Simulation summary

Task: estimate the DFT (r2SCAN) result for SnGeO4 in Cmmm, no. 65.
Answer: volume 10.7 Å³/atom

Q: What does PET-OMAD-S+D3(BJ) (machine-learned potential) give for GaInAl2O6 in R3, no. 146?
A: The volume is 9.6 Å³/atom.

Task: estimate the DFT (r2SCAN) result for AgOsYLu in F-43m, no. 216.
Answer: volume 20.5 Å³/atom

Task: estimate the DFT-PBEsol result for GaAl2BAs4 in P-42m, no. 111 (+2.4% biaxial strain in the (001) plane).
Answer: volume 20.9 Å³/atom

Task: estimate the MACE-MPA-0 (machine-learned potential) result for Ni3Fe2 in R-3m, no. 166.
Answer: volume 11.5 Å³/atom

Experiment gives Al (Fm-3m) a volume of 16.41 Å³/atom (diffraction).
Task: estimate the DFT-PBEsol result for hcp Al (started as hcp).
Answer: volume 16.3 Å³/atom

Task: estimate the DFT-PBEsol result for Ga3AlP4 in P-43m, no. 215 (+1.2% biaxial strain in the (001) plane).
Answer: volume 20.4 Å³/atom

Q: What does MACE-MPA-0+D3(BJ) (machine-learned potential) give for TlCu7O4 in P2/m?
A: The volume is 14.1 Å³/atom.

Task: estimate the DFT-PBEsol result for RuTiSr2O6 in P4/mmm, no. 123 (+3.6% biaxial strain in the (100) plane) (remark: doubtful).
Answer: volume 12.4 Å³/atom

Task: estimate the DFT-PBE result for Bi2Au4Ba in R-3m, no. 166 (-2% biaxial strain in the (0001) plane).
Answer: volume 27.8 Å³/atom

Task: estimate the rev-vdW-DF2 result for Ta2W2STe7 in Cm, no. 8.
Answer: volume 25.3 Å³/atom

Task: estimate the SevenNet-0 (machine-learned potential) result for Sn5C4Ge in R3m (at 10 GPa).
Answer: volume 17.0 Å³/atom

In the lab, unstrained LiTaO3 (R3c) shows a volume of 10.57 Å³/atom (293 K, diffraction).
Task: estimate the PET-OMAD-S+D3(BJ) (machine-learned potential) result for ferroelectric LiTaO3 in R3c (-1.2% biaxial strain in the (11-20) plane).
Answer: volume 10.1 Å³/atom

In experiments on unstrained TiN (Fm-3m), the volume is 9.51 Å³/atom (diffraction).
Task: estimate the DFT (LDA) result for rock-salt TiN in Fm-3m, no. 225 (-2% uniaxial strain along [001]).
Answer: volume 9.0 Å³/atom

Task: estimate the DFT-PBE result for Cu3CSe in Pmmm.
Answer: volume 13.9 Å³/atom

Task: estimate the PET-MAD-S 1.6 (machine-learned potential) result for MoNbN2 in P-3m1, no. 164.
Answer: volume 10.4 Å³/atom